According to HSE06 hybrid DFT, Zn3V2O8 in P-1 (remark: without LO-TO splitting) has a maximum zone-center phonon frequency (no LO-TO splitting) of 943 cm^-1.
According to HSE06+D3, As2Se3 in P-3m1 has a calculated VBM–CBM gap of 0.95 eV. As measured, As2Se3 (P21/c) has a band gap of 1.99 eV (an indirect gap, at 10 K, by electroabsorption, on a single crystal).
According to PBEsol+DMFT, Rh3PdGa2 in P-3m1 has a largest persistent d-electron local moment in the paramagnet of 0.106 μ_B, a largest instantaneous d-shell magnetic moment of 1.229 μ_B and a quasiparticle mass enhancement 1/Z of 1.186.
According to LDA (VWN), VPt2S3Se3 in P3m1 has an average DOS within approximately ±0.2 eV of the Fermi level of 0.322 states/eV per atom, a spin polarisation near the Fermi level of 66.82 % and a largest local magnetic moment (spin contribution) of 1.228 μ_B.
According to PET-OMat-S (machine-learned potential), Ba2Pt2RhAuB4 in C222 has a lowest q = 0 optical phonon frequency ν_opt (minus sign if imaginary) of 42.36 cm^-1.
At the r2SCAN meta-GGA level, Al7P2As3Sb2 in R3m ((10-10) biaxial strain, ε = +1.5%) shows an elastic strain energy of 4.916 meV/atom and a half-trace of the in-plane stress tensor (compression negative) of 2.156 GPa.
At the DFT-LDA level, ScPt6In in P4/mmm shows a V/N of 15.4 Å3/atom.
At the PET-OMAD-S (machine-learned potential) level, AlGa4Sb2As3 in Cm shows a formation enthalpy of -0.24 eV/atom.
At the HSE06 hybrid DFT level, Cd7S5Te2 in R3m shows a formation enthalpy of -0.69 eV/atom.
At the r2SCAN+D3(BJ)-ATM level, Zn3InAlS6 in R3m shows a V/N of 20.1 Å3/atom.
According to r2SCAN meta-GGA, LaNi4Sn in Cmmm has a V/N of 15.9 Å3/atom.
At the DFT (PBEsol) level, ScInN2 in Pmmn shows a formation enthalpy of -0.94 eV/atom.
At the r2SCAN meta-GGA level, α-Ti in P6_3/mmc ((10-10) biaxial strain, ε = +0.5%) shows an average DOS within approximately ±0.2 eV of the Fermi level of 0.944 states/eV per atom, a mean Fermi velocity ⟨v_F⟩ of 3.075 10⁵ m/s, an orientationally averaged unscreened plasma frequency of 3.872 eV, a mean ρ_0 × λ over crystal directions of 12.09 10⁻¹⁶ Ω m², an elastic strain energy of 0.582 meV/atom and a half-trace of the in-plane stress tensor (compression negative) of 0.998 GPa. In experiments on unstrained Ti (P63/mmc), the plasma energy is 2.52 eV (Drude fit by eye to infrared optical constants).
At the HSE06 hybrid DFT level, Pb3ZnSe3Te in R3m shows a calculated lowest direct band-gap energy E_dir of 1.051 eV.
According to r2SCAN meta-GGA, Pt5Ag in P4/mmm has an average DOS within approximately ±0.2 eV of the Fermi level of 1.340 states/eV per atom.
At the DFT (PBEsol) level, RbPBr6 in C2/m shows a lowest q = 0 optical phonon frequency ν_opt (minus sign if imaginary) of 29.33 cm^-1.